ZrSiO<sub>4</sub> (zirconium silicate) (space group I4<sub>1</sub>/amd), under biaxial strain of +2% in the (110) plane | PBEsol (remark: without LO-TO splitting) | top zone-centre optical mode 970 cm^-1; vs expt.: unstrained ZrSiO4 (zircon, tetragonal, I41/amd): highest zone-centre phonon 1008 cm⁻¹ (Raman spectroscopy)
Ba<sub>2</sub>Mg<sub>4</sub>Se<sub>5</sub>S (space group C2) | PET-OMat-S (machine-learned potential) | E<sub>form</sub> -1.50 eV per atom
ZrSnPtSe6 (space group Cm) | HSE06+D3(BJ) | atomic volume 22.5 Å³/atom
KCd<sub>2</sub>InTe<sub>4</sub> (space group I-42m) | LDA | harmonic average of the effective mass of holes over crystal directions 0.240 mₑ
BaO<sub>2</sub> (barium peroxide) (space group Immm) | HISS (remark: without LO-TO splitting) | top zone-centre optical mode 990 cm^-1; vs expt.: BaO2 (I4/mmm): highest zone-centre phonon 843 cm⁻¹ (powder, Raman)
TaNbW<sub>6</sub> (space group Cmmm) | PBEsol+DMFT | long-time d-shell moment in the paramagnet (maximum over sites) 0.042 μ_B | max. d-shell μ<sub>inst</sub> 1.693 μ_B | quasiparticle mass enhancement factor m*/m<sub>b</sub> 1.007
Ba4Ta2O9 (space group P63/m) | r2SCAN | static dielectric constant 17.0
YGa<sub>4</sub>AlN<sub>6</sub> (space group P3m1) | PBEsol | static dielectric constant 11.7
Ba<sub>2</sub>HfS<sub>4</sub> (space group I4/mmm) | HLE16 | mean electronic dielectric constant ε<sub>∞</sub> 5.699 | polarization-averaged long-wavelength refractive index 2.387
Sc<sub>2</sub>GeSb<sub>2</sub>Te<sub>7</sub> (space group P-3m1), under biaxial strain of +1% in the (0001) plane | r2SCAN+rVV10 | strain-induced change in total energy 1.572 meV atom⁻¹ | average in-plane stress (tensile positive) 0.810 GPa
SiP (space group R-3m), -2% biaxial strain in the (0001) plane | r2SCAN+D3(BJ) | calculated E<sub>g</sub>^dir 2.427 eV; vs expt.: unstrained SiP (Cmc21): band gap 1.71 eV
Cd<sub>4</sub>SnS<sub>5</sub> (space group I4/mmm), at 0.5 GPa | PET-OMAD-S (machine-learned potential) | atomic volume 20.3 Å³/atom
BaNiCuSi (space group P6<sub>3</sub>mc) | PET-OMat-S (machine-learned potential) | elastic constant C<sub>44</sub> 12.05 GPa | Poisson's ratio (Hill) 0.313 | longitudinal acoustic velocity (polycrystalline average) 4.195 km s⁻¹ | isotropic aggregate V<sub>S</sub> 2.189 km s⁻¹ | Debye characteristic temperature from elastic data 265.1 K
Sr2Ag3In (space group Cm), at 1 GPa | r2SCAN | electronic DOS in a window of about ±0.2 eV centered on the Fermi energy 0.567 states/eV per atom
In2Ga2Al3As7 (space group R3m), on the lattice of In2Ga2Al3P7 | r2SCAN+rVV10 | calculated E<sub>g</sub>^dir 1.041 eV
Cu2InGaS4 (space group I-4), +3.6% shear strain between [001] and [110] | WC | strain-induced change in total energy 3.303 meV atom⁻¹ | shear stress component 1.481 GPa